formula & symmetry & system & observed & functional & remark & result \\
\hline
diamond cubic Si & Fd-3m, no. 227 & - & highest zone-centre phonon 520.4 cm⁻¹ (diamond cubic, Raman spectroscopy) & r²SCAN & without LO-TO splitting & highest Γ-point phonon frequency 519 cm-1 \\
Al7GaN8 & P3m1, no. 156 & (0001) plane strained biaxially by -2.25% & - & GGA-PBE & - & direction-averaged hole mass mh (harmonic mean) 0.740 m_e; total energy per atom referenced to zero strain 16.12 meV/atom; average of the two in-plane principal stresses (tension taken as positive) -10.92 GPa \\
VOCl & - & 2D form, in-plane strain: -2.4%, biaxial & - & GGA-PBEsol & - & average nearest-neighbour interatomic distance 2.065 angstrom; out-of-plane distance between the outermost atoms 5.190 angstrom; shortest Cl–neighbor distance in the first coordination shell 2.329 angstrom; maximum first-shell bond length around chlorine 2.329 angstrom \\
In4AlP4As & Imm2 & - & - & GGA-PBEsol & - & ρ 4.580 g/cm³; average nearest-neighbour interatomic distance 2.507 angstrom; length of lattice vector a 4.123 angstrom; lattice parameter b 4.134 angstrom; cell parameter along the c axis 29.14 angstrom; mean distance between the indium site and the 4 closest atoms 2.550 angstrom \\